First-principles data

BaVS3 in C2221, (110) surface, 11.4 Å film; DFT-HSE06; computed E$_{gap}$ 1.93 eV
monoclinic Rb$_{4}$K$_{2}$AsP in C2/m; HSEsol; computed E$_{gap}$ 0.49 eV
GeP in R-3m; rev-vdW-DF2; computed E$_{gap}$ 0.00 eV [measured: GeP (C2/m): band gap 0.9 eV]
Bi2SnO5 in Cmc21; DFT-HSE06; computed E$_{gap}$ 3.04 eV
monoclinic SrPt$_{4}$P$_{6}$ in C2/c; optB88-vdW; computed E$_{gap}$ 0.37 eV
orthorhombic HfTi$_{2}$O in Cmmm, (100) surface plane, 6.9 Å thick film; SCAN+rVV10; computed E$_{gap}$ 0.00 eV
triclinic BiSb$_{7}$O$_{12}$ in P1; evGW@r²SCAN; computed E$_{gap}$ 3.47 eV
pyrochlore Lu$_{2}$Zr$_{2}$O$_{7}$; DFT-r2SCAN; computed E$_{gap}$ 2.83 eV
RuSnPb in Ima2; HISS; computed E$_{gap}$ 0.00 eV
rhombohedral In$_{5}$Bi in R32, (10$\bar{1}$0) surface plane, 9.9 Å thick film; r²SCAN+SOC; computed E$_{gap}$ 0.00 eV
hexagonal ZrAuGa in P6$_{3}$mc, (11$\bar{2}$0) surface plane, 6.5 Å thick film; DFT-HSE06; computed E$_{gap}$ 0.00 eV
IrO3 in R-3c, (11-20) surface, 4.8 Å film; DFT-HSE06; computed E$_{gap}$ 0.00 eV
monoclinic Ca$_{2}$Sc$_{3}$InO$_{8}$ in Cm; evGW@r²SCAN; computed E$_{gap}$ 6.22 eV
trigonal SrCa$_{2}$O$_{3}$ in P$\bar{3}$m1, (10$\bar{1}$0) surface plane, 12.0 Å thick film; DFT-PBEsol; computed E$_{gap}$ 0.56 eV
tetragonal Ti$_{4}$MoC$_{4}$ in I4/m, (100) surface plane, 13.5 Å thick film; DFT-r2SCAN; computed E$_{gap}$ 0.00 eV
Y$_{3}$Au$_{2}$Zn, (110)-oriented film, ~13 Å thick, outermost Au replaced by Cu; DFT-r2SCAN; computed E$_{gap}$ 0.00 eV
cubic Rb$_{2}$NaCrF$_{6}$ in Fm$\bar{3}$m, (110) surface plane, 5.9 Å thick film; DFT-HSE06; computed E$_{gap}$ 5.05 eV
cubic WMo$_{2}$Cr in F$\bar{4}$3m, (110) surface plane, 8.7 Å thick film; PBEsol+DMFT; computed E$_{gap}$ 0.00 eV
tetragonal CrCo$_{4}$ in I4/m, (110) surface plane, 3.9 Å thick film; DFT-HSE06; computed E$_{gap}$ 0.00 eV
GaGeTe3 in P-31m; HISS; computed E$_{gap}$ 0.70 eV
monoclinic CoI$_{3}$ in C2/m, nanosheet, 1-layer; DFT (LDA); computed E$_{gap}$ 0.74 eV
CsSnF2Br in Cm; DFT-HSE06; computed E$_{gap}$ 3.80 eV
trigonal CaSnTeO$_{6}$ in P312, (11$\bar{2}$0) surface plane, 5.3 Å thick film; HISS; computed E$_{gap}$ 4.20 eV
monoclinic Mn$_{2}$Fe$_{3}$Pd in C2/m; DFT-HSE06; computed E$_{gap}$ 0.00 eV